Computed values

[AFQMC] sphalerite ZnTe: mean atomic volume = 28.2 A^3/atom; vs measured: volume 28.22 Å³/atom (diffraction)
[DFT-PBEsol] hexagonal close-packed Al, -1.6% uniaxial strain along [0001]: mean atomic volume = 16.2 A^3/atom; vs measured: unstrained Al (Fm-3m): volume 16.60 Å³/atom (diffraction)
[HISS] HfMo4 [#166]: mean atomic volume = 16.3 A^3/atom
[DFT-r2SCAN] Ru2IrNi2Al5 [#99], +1.5% uniaxial strain along [100]: mean atomic volume = 12.8 A^3/atom
[DFT-PBEsol] K2S [Fm-3m], +2% uniaxial strain along [111]: mean atomic volume = 33.3 A^3/atom; vs measured: unstrained K2S (Fm-3m): volume 33.65 Å³/atom (diffraction)
[PET-OMAD-S (machine-learned potential)] Re9CN2 [#189]: mean atomic volume = 12.1 A^3/atom
[N12] Pt3RhCu2Al6 [I4mm], +1% biaxial strain in the (001) plane: mean atomic volume = 13.8 A^3/atom
[SevenNet-0+D3(BJ) (machine-learned potential)] GaCl3 [#2], at 3 GPa: mean atomic volume = 22.9 A^3/atom; vs measured: GaCl3 (C2/m) at ambient pressure: volume 29.31 Å³/atom (diffraction)
[GFN1-xTB (tight binding)] Ge3Si2C [#156], -1% biaxial strain in the (10-10) plane: mean atomic volume = 19.9 A^3/atom
[PET-OMat-S (machine-learned potential)] Sc6Ir3CuAg2 [#71]: mean atomic volume = 17.9 A^3/atom
[DFT-HSE06] Ca2ZnO3 [C2/m]: mean atomic volume = 12.4 A^3/atom
[DFT-HSE06] ordered Mg0.2Cd0.8Se [#160]: mean atomic volume = 28.5 A^3/atom
[DFT-r2SCAN] VInBiF6 [#143] (remark: doubtful: two programs disagree under PBEsol): mean atomic volume = 16.3 A^3/atom
[DFT (LDA)] KNa2Bi [Fm-3m]: mean atomic volume = 28.1 A^3/atom
[DFT-r2SCAN] Mo2PtRh [P4/mmm]: mean atomic volume = 14.8 A^3/atom
[SG4] Zr8CuAgGa2 [P422]: mean atomic volume = 19.6 A^3/atom
[optB86b-vdW] Ti4SnC2Se [#187]: mean atomic volume = 14.1 A^3/atom
[DFT-r2SCAN] Al2PSb [P3m1]: mean atomic volume = 24.7 A^3/atom
[MACE-MPA-0 (machine-learned potential)] Mg2NbPd3 [#123], +2% biaxial strain in the (100) plane: mean atomic volume = 16.6 A^3/atom
[r2SCAN+SOC] ordered Ta2.5Nb0.5Ru [#139]: mean atomic volume = 16.8 A^3/atom
[r2SCAN+rVV10] trigonal Se [P3121], +2% uniaxial strain along [0001]: mean atomic volume = 26.6 A^3/atom; vs measured: unstrained Se (P3221): volume 27.10 Å³/atom (diffraction)
[rVV10] VSn2S3Se3 [#146], +2.4% biaxial strain in the (0001) plane: mean atomic volume = 24.5 A^3/atom
[DFT (LDA)] YZrPt [#129]: mean atomic volume = 22.9 A^3/atom
[DFT-r2SCAN] MgZnHgO3 [#10], -2% uniaxial strain along [001]: mean atomic volume = 11.8 A^3/atom